| Crystal | Space group | Case | Method | Result | experiment |
|---|---|---|---|---|---|
| Te₃MoO₁₂ | Pmmm, No. 47 | - | DFT-r2SCAN | calculated density 5.235 g/cm3; mean nearest-neighbour (NN) spacing 1.879 Å; lattice constant a 3.762 Å; b-axis lattice constant 5.319 Å; c-axis lattice parameter 10.63 Å; mean distance d_avg of the 6 nearest atoms from the Te site 1.879 Å | - |
| NbTi₂Se₃Te₃ | P3m1, No. 156 | - | r²SCAN+rVV10 | calculated density 6.065 g/cm3; mean nearest-neighbour (NN) spacing 2.664 Å; lattice constant a 3.633 Å; c-axis lattice parameter 19.36 Å; mean distance d_avg of the 6 nearest atoms from the Ti site 2.658 Å | - |
| Ge₅SSe₃Te | I4mm, No. 107 | - | DFT-r2SCAN | calculated density 5.398 g/cm3; mean nearest-neighbour (NN) spacing 2.562 Å; lattice constant a 4.019 Å; c-axis lattice parameter 28.93 Å; mean distance d_avg of the 6 nearest atoms from the Ge site 2.873 Å | - |
| NiIr₂ | C2/m, No. 12 | - | DFT-r2SCAN | calculated density 18.50 g/cm3; mean nearest-neighbour (NN) spacing 2.631 Å; lattice constant a 8.369 Å; b-axis lattice constant 3.762 Å; c-axis lattice parameter 5.317 Å; angle between the a and c axes of the conventional cell 108.1 ° | - |
| YZn2AlGa | P4/nmm | - | DFT-r2SCAN | calculated density 5.842 g/cm3; mean nearest-neighbour (NN) spacing 2.593 Å | - |
| MoZn2 | Cmcm | - | DFT-r2SCAN | calculated density 8.628 g/cm3; mean nearest-neighbour (NN) spacing 2.581 Å; lattice constant a 9.638 Å; b-axis lattice constant 4.328 Å; c-axis lattice parameter 4.184 Å; mean distance d_avg of the 12 nearest atoms from the Zn site 2.761 Å | - |
| potassium metaniobate | Pm3̄m, No. 221 | +3% [001] uniaxial strain | DFT-HSE06 | calculated density 4.646 g/cm3; mean nearest-neighbour (NN) spacing 2.159 Å; shortest K–X distance (X in the first shell) 2.801 Å; longest center-to-vertex distance in the K coordination polyhedron 2.850 Å; mean lateral strain ε_lat -0.472 % | unstrained KNbO3 (cubic perovskite, Pm-3m): density 4.634 g/cm³ (calculated from crystal structure) |
| CuV₂Si | Ama2, No. 40 | - | DFT-r2SCAN | calculated density 6.352 g/cm3; mean nearest-neighbour (NN) spacing 2.362 Å; lattice constant a 4.432 Å; b-axis lattice constant 6.697 Å; c-axis lattice parameter 6.817 Å; mean distance d_avg of the 12 nearest atoms from the Si site 2.609 Å | - |
| PbMoO₂ | P3m1, No. 156 | - | r²SCAN+rVV10 | calculated density 9.752 g/cm3; mean nearest-neighbour (NN) spacing 2.203 Å; lattice constant a 3.002 Å; c-axis lattice parameter 7.314 Å; average distance from the Pb site to the atoms in its nearest-neighbour shell 2.449 Å | - |
| Ti₂YGe₄ | Immm, No. 71 | - | DFT-r2SCAN | calculated density 6.085 g/cm3; mean nearest-neighbour (NN) spacing 2.628 Å; lattice constant a 3.708 Å; b-axis lattice constant 3.819 Å; c-axis lattice parameter 18.32 Å; mean distance d_avg of the 7 nearest atoms from the Ti site 2.680 Å | - |
| Ga₃Zr | I4/mmm, No. 139 | - | DFT-r2SCAN | calculated density 7.259 g/cm3; mean nearest-neighbour (NN) spacing 2.745 Å; lattice constant a 3.882 Å; c-axis lattice parameter 9.119 Å; mean distance d_avg of the 12 nearest atoms from the Ga site 2.911 Å | a = 3.971, c = 8.729 Å (diffraction) |
| As₂Sb₂Se₃Te₃ | Pm, No. 6 | - | DFT-r2SCAN | calculated density 6.013 g/cm3; mean nearest-neighbour (NN) spacing 2.678 Å; lattice constant a 7.562 Å; b-axis lattice constant 4.078 Å; c-axis lattice parameter 9.552 Å; angle between the a and c axes of the conventional cell 108.2 ° | - |
| KRb3Li4Te4 | Amm2 | - | DFT-HSE06 | calculated density 3.618 g/cm3; mean nearest-neighbour (NN) spacing 3.109 Å | - |
| CuRhZr₄ | Cmmm, No. 65 | - | DFT-r2SCAN | calculated density 7.619 g/cm3; mean nearest-neighbour (NN) spacing 2.847 Å; lattice constant a 4.644 Å; b-axis lattice constant 10.77 Å; c-axis lattice parameter 4.632 Å; mean distance d_avg of the 13 nearest atoms from the Zr site 3.098 Å | - |
| Cu₃AsS₄ | Pc, No. 7 | - | DFT-r2SCAN | calculated density 4.515 g/cm3; mean nearest-neighbour (NN) spacing 2.250 Å; lattice constant a 6.323 Å; b-axis lattice constant 7.162 Å; c-axis lattice parameter 6.902 Å; angle between the a and c axes of the conventional cell 112.0 ° | Cu3AsS4 (enargite, Pmn21): density 4.45 g/cm³ (natural mineral) |
| SnHgTl₂S₄ | C2, No. 5 | - | DFT-r2SCAN | calculated density 6.467 g/cm3; mean nearest-neighbour (NN) spacing 2.573 Å; lattice constant a 10.25 Å; b-axis lattice constant 8.147 Å; c-axis lattice parameter 6.848 Å; angle between the a and c axes of the conventional cell 129.7 ° | SnHgTl2S4 (tetragonal, I-42m): density 6.876 g/cm³ (calculated from X-ray cell) |
| Ni₄Fe₃Si | I4/mmm, No. 139 | - | DFT-PBEsol | calculated density 8.352 g/cm3; mean nearest-neighbour (NN) spacing 2.464 Å; lattice constant a 3.489 Å; c-axis lattice parameter 14.05 Å; mean distance d_avg of the 14 nearest atoms from the Ni site 2.617 Å | - |
| Sc6Bi2P | P-62m | - | DFT-r2SCAN | calculated density 5.906 g/cm3; mean nearest-neighbour (NN) spacing 2.851 Å; lattice constant a 7.699 Å; c-axis lattice parameter 3.936 Å; average distance from the Sc site to the atoms in its nearest-neighbour shell 3.068 Å | - |
| Ir₂NiSe₄ | C2/m, No. 12 | - | DFT-r2SCAN | calculated density 9.860 g/cm3; mean nearest-neighbour (NN) spacing 2.490 Å; lattice constant a 12.33 Å; b-axis lattice constant 3.736 Å; c-axis lattice parameter 6.440 Å; angle between the a and c axes of the conventional cell 120.5 ° | - |
| calcium fluoride hydride | Pmmn, No. 59 | - | DFT-r2SCAN | calculated density 2.477 g/cm3; mean nearest-neighbour (NN) spacing 2.354 Å; lattice constant a 3.850 Å; b-axis lattice constant 3.850 Å; c-axis lattice parameter 5.435 Å; mean distance d_avg of the 6 nearest atoms from the Ca site 2.354 Å | - |
| Zn₂HgBa | R3m, No. 160 | - | DFT-r2SCAN | calculated density 7.324 g/cm3; mean nearest-neighbour (NN) spacing 2.895 Å; lattice constant a 4.535 Å; c-axis lattice parameter 17.90 Å; mean distance d_avg of the 6 nearest atoms from the Hg site 2.827 Å | - |
| Rb2PbF2I4 | I4/mmm | - | DFT-HSE06 | calculated density 4.306 g/cm3; mean nearest-neighbour (NN) spacing 2.865 Å; lattice constant a 8.297 Å; c-axis lattice parameter 10.35 Å; mean distance d_avg of the 12 nearest atoms from the Rb site 4.000 Å | - |
| TaWSSe₃ | C2/m, No. 12 | - | r²SCAN+D3(BJ) | calculated density 8.478 g/cm3; mean nearest-neighbour (NN) spacing 2.490 Å; lattice constant a 26.18 Å; b-axis lattice constant 3.348 Å; c-axis lattice parameter 5.801 Å; angle between the a and c axes of the conventional cell 102.4 ° | - |
| Al₃Ga₄N₇ | R3m, No. 160 | - | DFT-HSE06 | calculated density 6.144 g/cm3; mean nearest-neighbour (NN) spacing 2.059 Å; lattice constant a 2.923 Å; c-axis lattice parameter 50.18 Å; mean distance d_avg of the 6 nearest atoms from the Ga site 2.088 Å | - |
| Ti₂TaNbO₈ | C222, No. 21 | - | DFT-r2SCAN | calculated density 5.526 g/cm3; mean nearest-neighbour (NN) spacing 1.993 Å; lattice constant a 5.532 Å; b-axis lattice constant 9.773 Å; c-axis lattice parameter 5.532 Å; mean distance d_avg of the 6 nearest atoms from the Ta site 1.989 Å | - |
| C₁₀H₆Te₂ | P1̄, No. 2 | - | HSE06+D3 | calculated density 2.669 g/cm3; mean nearest-neighbour (NN) spacing 1.260 Å; lattice constant a 5.815 Å; b-axis lattice constant 8.136 Å; c-axis lattice parameter 10.38 Å; mean distance d_avg of the 2 nearest atoms from the Te site 2.073 Å | - |
| Fe₂Ba₂CuN₃ | C2/c, No. 15 | - | DFT-HSE06 | calculated density 5.791 g/cm3; mean nearest-neighbour (NN) spacing 2.119 Å; lattice constant a 7.091 Å; b-axis lattice constant 11.80 Å; c-axis lattice parameter 6.755 Å; angle between the a and c axes of the conventional cell 93.50 ° | - |
| B2 yttrium monoarsenide | - | - | DFT-r2SCAN | calculated density 5.966 g/cm3; mean nearest-neighbour (NN) spacing 3.094 Å; lattice constant a 3.573 Å; mean distance d_avg of the 8 nearest atoms from the As site 3.094 Å | YAs (phase not stated): density 5.59 g/cm³ (cubic) |
| Ir₂B₃ | P6₃/mmc, No. 194 | - | DFT-r2SCAN | calculated density 13.63 g/cm3; mean nearest-neighbour (NN) spacing 2.124 Å; lattice constant a 3.111 Å; c-axis lattice parameter 12.12 Å; mean distance d_avg of the 7 nearest atoms from the Ir site 2.198 Å | - |
| V₂HfTe₄ | Cm, No. 8 | - | DFT-r2SCAN | calculated density 7.192 g/cm3; mean nearest-neighbour (NN) spacing 2.808 Å; lattice constant a 14.55 Å; b-axis lattice constant 4.045 Å; c-axis lattice parameter 7.006 Å; angle between the a and c axes of the conventional cell 117.6 ° | - |
| NbBi₂KSe₆ | C2/m, No. 12 | - | DFT-PBEsol | calculated density 5.853 g/cm3; mean nearest-neighbour (NN) spacing 2.660 Å; lattice constant a 16.00 Å; b-axis lattice constant 7.004 Å; c-axis lattice parameter 10.99 Å; angle between the a and c axes of the conventional cell 109.4 ° | - |
| W4Te3 | R-3m | - | r²SCAN+D3(BJ) | calculated density 13.43 g/cm3; mean nearest-neighbour (NN) spacing 2.695 Å; lattice constant a 3.230 Å; c-axis lattice parameter 91.81 Å; average distance from the W site to the atoms in its nearest-neighbour shell 2.715 Å | - |